Formula, Space group, System, Theory, Calculated band gap [eV], observed
Sr2HfTaO6, "P4/mmm, no. 123", "(2,2) superlattice", PBEsol, 0.00, -
Pb5SnS6, "C2/m, no. 12", -, PBEsol, 0.00, -
rock-salt BaSe, -, -, GW (G0W0@PBEsol), 3.04, band gap 3.6 eV
HfTiWMoSi4, "Pm, no. 6", "(2,2) superlattice", PBE, 0.00, -